rVV10 run on C2H4Sb4 (space group Cc), at 4.5 GPa (remark: without LO-TO splitting) finished: highest zone-center phonon frequency = 2937 cm⁻¹
PBEsol run on NpSe (neptunium monoselenide) (space group Pm3̄m) (remark: without LO-TO splitting) finished: highest zone-center phonon frequency = 143 cm⁻¹
MACE-MPA-0 (machine-learned potential) run on Pb2Zn2STe3 (space group C2/m) (remark: without LO-TO splitting) finished: highest zone-center phonon frequency = 198 cm⁻¹
vdW-DF-cx run on 1T-MnTe2 (space group P-3m1) (remark: without LO-TO splitting) finished: highest zone-center phonon frequency = 232 cm⁻¹ [experiment: MnTe2 (Pa-3): highest zone-centre phonon = 183 cm⁻¹ (single crystal, polarised Raman scattering)]